GaInB$_{2}$N$_{4}$ in I$\bar{4}$2m
functional: TASK
mean electron effective mass: 0.29 m_e

ZnCd$_{5}$S$_{4}$Se$_{2}$ in P3m1
functional: r²SCAN
lattice constant a: 4.153 Å
lattice constant c: 20.50 Å
density: 4.956 g/cm³
mean distance to the nearest neighbour: 2.518 Å

AlY$_{2}$N$_{3}$ in Immm
functional: GGA-PBEsol
volume: 12.5 Å³/atom

CoCaGeSi$_{2}$ in I4mm
functional: GGA-PBEsol
density of states within about 0.2 eV of the Fermi level: 0.373 states/eV per atom
shear modulus (Hill average): 44.52 GPa
Young's modulus (Hill average): 117.2 GPa
elastic constant C11: 139.2 GPa
elastic constant C12: 88.73 GPa
elastic constant C13: 78.58 GPa

MoWGe4 in Cmmm
functional: PBEsol+DMFT
largest lasting moment of a d shell in the paramagnet: 0.000 μB
largest instantaneous moment of a d shell: 1.708 μB
mass enhancement of the quasiparticles: 1.040

CuCd$_{3}$ in P4/mmm
functional: r²SCAN
remark: doubtful
density of states within about 0.2 eV of the Fermi level: 0.338 states/eV per atom
mean Fermi velocity: 10.57 10⁵ m/s

Na2ScSbTe4 in P2/m, No. 10
functional: LDA
remark: doubtful: it includes the strain energy of another functional's geometry
formation energy: -0.80 eV/atom

Zr3Sb in Pmmn
functional: r2SCAN+D3(BJ)
density of states within about 0.2 eV of the Fermi level: 0.894 states/eV per atom

ZrFe5 in F-43m, at 5 GPa
functional: HISS
theoretical band gap: 0.00 eV

Nb$_{2}$CuSb$_{3}$ in P$\bar{4}$m2, -1.5% uniaxial strain along [001]
functional: PET-MAD-S 1.6 (machine-learned potential)
energy relative to the unstrained cell: 2.191 meV/atom
uniaxial stress, positive in tension: -2.402 GPa

SnY$_{3}$Sb$_{4}$ in Pm$\bar{3}$m
functional: HSE
density of states within about 0.4 eV of the Fermi level: 0.206 states/eV per atom

In$_{2}$Hf$_{2}$N in R$\bar{3}$m, on the lattice of Ti2In2N
functional: r²SCAN
lowest optical phonon at the zone centre (negative if imaginary): 58.70 cm⁻¹

Pd$_{6}$VTiSc$_{4}$ in C2/m
functional: optB86b-vdW
theoretical band gap: 0.00 eV

Pd$_{2}$V$_{3}$ in I4/mmm
functional: r²SCAN
density of states within about 0.4 eV of the Fermi level: 0.852 states/eV per atom
highest zone-centre vibration of the computed cell: 329.2 cm⁻¹

CsF$_{2}$ in I4/mmm, +1.8% shear strain between [110] and [001]
functional: AM05
theoretical band gap: 0.00 eV

K2NiF4-type C2S in I4/mmm, -1% biaxial strain in the (100) plane
functional: BEEF-vdW
volume: 10.9 Å³/atom
measured: unstrained Ca2SiO4 (P21/c): volume = 12.32 Å³/atom (diffraction)